Simulation summary

hexagonal Sc3Al in P6_3/mmc by DFT-r2SCAN -> E_form -0.29 eV/atom
monoclinic Sm3Co2Ge4(20-1) in C2/m by DFT-r2SCAN -> work function 3.01 eV
orthorhombic GdCrB4 in Pbam by PBEsol+DMFT at 600 K -> proportion of states on the magnetic ions at that gap's poorer edge 0.00 %
tetragonal HfCo2B2(103) in I4/mmm, NM calculation by DFT-r2SCAN -> work function 4.37 eV
tetragonal PrRhGe3(101) in I4mm by DFT-r2SCAN -> surface energy 1.15 J/m2
NdPt2In7 in I4/mmm, (114) surface by r2SCAN+rVV10 -> work function 4.12 eV
Tl4SiS4 in Cc by DFT-r2SCAN -> shear modulus G 7 GPa, modulus of elasticity in tension 18 GPa
cubic Sc3Ni6Ge2 in Im-3m by DFT-r2SCAN -> shear modulus G 75 GPa, modulus of elasticity in tension 191 GPa
LuCu6O8 in Fm-3m by r2SCAN+U (remark: the magnetic order is undecided) -> maximum on-site magnetic moment 0.63 μB, magnetization 0.06 T, energetic preference for ferromagnetism over the lowest-lying alternative ordering -32 meV per magnetic atom
B2 VFe by DFT-r2SCAN -> atomic volume 12.6 Å³/atom [observed: volume = 12.32 Å³/atom (diffraction)]
Nb2CS MAX phase by DFT-r2SCAN -> atomic volume 13.8 Å³/atom
monoclinic Cr2F5 in C2/c by DFT-r2SCAN -> B_0 48 GPa
orthorhombic Ca2MoO4 in Pbca by DFT-r2SCAN -> largest altermagnetic splitting between spin-up and spin-down bands 0.13 eV, average altermagnetic (AM) splitting of opposite-spin bands 0.029 eV, energy of the lowest non-altermagnetic order relative to the lowest altermagnetic order 0.0 meV per magnetic atom
Y2ZrN3 in P-3m1 by derived from r2SCAN and from the RPA on formation and cohesion (on r2SCAN's orbitals) -> absolute difference between the RPA and DFT formation energies 0.069 eV/atom
La3Sb2S in P-3m1 by DFT-r2SCAN -> magnetic moment per atom 0.00 μB per atom
monoclinic InSbS3 in P2_1/m by GW (G₀W₀@HSE06) -> calculated E_gap 1.54 eV
monoclinic PbTi3O7 in P2_1/m by r2SCAN+rVV10 -> magnetic moment per atom 0.00 μB per atom
tetragonal Sr2Cu2CoO2S2 in I4/mmm by HSEsol -> calculated smallest direct band-gap energy E_g,dir 2.67 eV, theoretical density 5.59 g/cm³, formation energy with respect to competing phases 2 meV per atom
monoclinic YB5O9 in P2_1/c by DFT-HSE06 -> calculated E_gap 7.40 eV
MnNiSi2 in P21/m by DFT-r2SCAN -> E_form -0.31 eV/atom
tetragonal HgBeSe2 in I-42d by r2SCAN+rVV10 -> E_form -0.57 eV/atom
orthorhombic NbCoAl in Cmcm by DFT-PBEsol -> E_form -0.38 eV/atom
hexagonal Li3V2Sb4 in P6_3/mmc by DFT-r2SCAN -> theoretical density 5.57 g/cm³, formation energy with respect to competing phases 110 meV per atom, cohesive energy (E_coh) 3.04 eV/atom, DOS at the Fermi level 0.29 per eV per atom
MgZn2-type TiZn2(11-21) by DFT-r2SCAN -> surface energy 1.83 J/m2
CaAs2 in Pna21, (110) surface by DFT-r2SCAN -> surface energy 0.31 J/m2
orthorhombic Li2Nd3In4 in Amm2 by DFT-r2SCAN -> E_form -0.57 eV/atom
orthorhombic Mn2HfO6 in Pbcn by r2SCAN+U -> E_form -2.50 eV/atom
rutile IrO2 by derived from r2SCAN and from the RPA on formation and cohesion (on r2SCAN's orbitals) -> absolute difference between the RPA and DFT formation energies 0.149 eV/atom
orthorhombic BaCu2Te2 in Pnma by HSE06+D3 -> atomic volume 24.4 Å³/atom
tetragonal Hf2ZrGeO8 in I-42m by r2SCAN+rVV10 -> magnetic moment per atom 0.00 μB per atom
hexagonal ScFe6Sn6 in P6/mmm by DFT-r2SCAN -> B_0 107 GPa
monoclinic CrMnSi2(102) in P2_1 by DFT-r2SCAN -> surface energy 2.00 J/m2